Benchmark for B6P (R-3m)

### Young's modulus
| source | value | notes |
|---|---|---|
| r2SCAN+rVV10 | 460 GPa | calculated |
| r2SCAN meta-GGA | 460 GPa | calculated |
| DFT (PBE) | 433 GPa | calculated |
| expt. | 454 GPa | polycrystal, nanoindentation |

### Bulk modulus
| source | value | notes |
|---|---|---|
| r2SCAN+rVV10 | 209 GPa | calculated |
| r2SCAN meta-GGA | 207 GPa | calculated |
| AFQMC on the volume (with the RPA's size correction) | 209 GPa | calculated |
| DFT (PBE) | 199 GPa | calculated |
| the RPA on the bulk modulus (on r2SCAN's orbitals) | 207 GPa | calculated |
| expt. | 192 GPa | rhombohedral, alpha-boron related, powder, 300 K, synchrotron X-ray diffraction in diamond anvil cell |